DFT results

PBE gives HgZnSn2O6 (space group R3) (+1.2% biaxial strain in the (0001) plane) a lattice constant a of 5.589 Å, a lattice constant c of 14.55 Å, a density of 7.586 g/cm³, a mean distance to the nearest neighbour of 2.109 Å, a shortest distance from O to its first shell of neighbours of 2.084 Å and a longest distance from O to its first shell of neighbours of 2.381 Å.
PBE predicts that rock-salt NbC has a volume of 11.4 Å³/atom. In the lab, it shows a volume of 11.16 Å³/atom (diffraction).
r2SCAN predicts that NbSiAs (space group P4/nmm, no. 129) has a density of states within about 0.2 eV of the Fermi level of 0.183 states/eV per atom.
vdW-DF-C09 predicts that full-Heusler LiIrGa2 (biaxially strained by +3% in the (001) plane, cell otherwise fixed) has a density of states within about 0.2 eV of the Fermi level of 0.430 states/eV per atom and a mean Fermi velocity of 7.599 10⁵ m/s.
PBE predicts that Ti4Nb4C5 (space group Cm) (+1.2% biaxial strain in the (001) plane) has a density of states within about 0.4 eV of the Fermi level of 0.481 states/eV per atom, an energy relative to the unstrained cell of 4.017 meV/atom and a mean in-plane stress, positive in tension of 4.072 GPa.
PBE+D3(BJ) gives ZrTi2SnTe8 (space group C2/m) (-1.5% uniaxial strain along [010]) a density of states within about 0.4 eV of the Fermi level of 0.518 states/eV per atom, an energy relative to the unstrained cell of 0.832 meV/atom and a uniaxial stress, positive in tension of -0.640 GPa.
rVV10 predicts that MoAsBr (space group P-6m2, no. 187) has a formation energy of -0.03 eV/atom.
PBE gives Li4FeCo3O8 (space group R-3m, no. 166) a magnetic moment of 0.06 μB/atom.
MACE-MPA-0 (machine-learned potential) gives CoAu2Ag (space group Pmm2, no. 25) (+0.5% biaxial strain parallel to (001)) an energy relative to the unstrained cell of 0.373 meV/atom and a mean in-plane stress, positive in tension of 0.726 GPa.
LDA predicts that sulvanite Cu3NbS4 (space group P-43m) has a calculated smallest direct gap of 2.131 eV.
HSE06 gives In2AlAs3 (space group I-4m2, no. 119) a calculated band gap of 1.13 eV.
PBEsol gives L11 CuPt (space group R-3m, no. 166) (at the lattice parameters of RhPt) a density of states within about 0.2 eV of the Fermi level of 0.436 states/eV per atom and a mean Fermi velocity of 7.381 10⁵ m/s.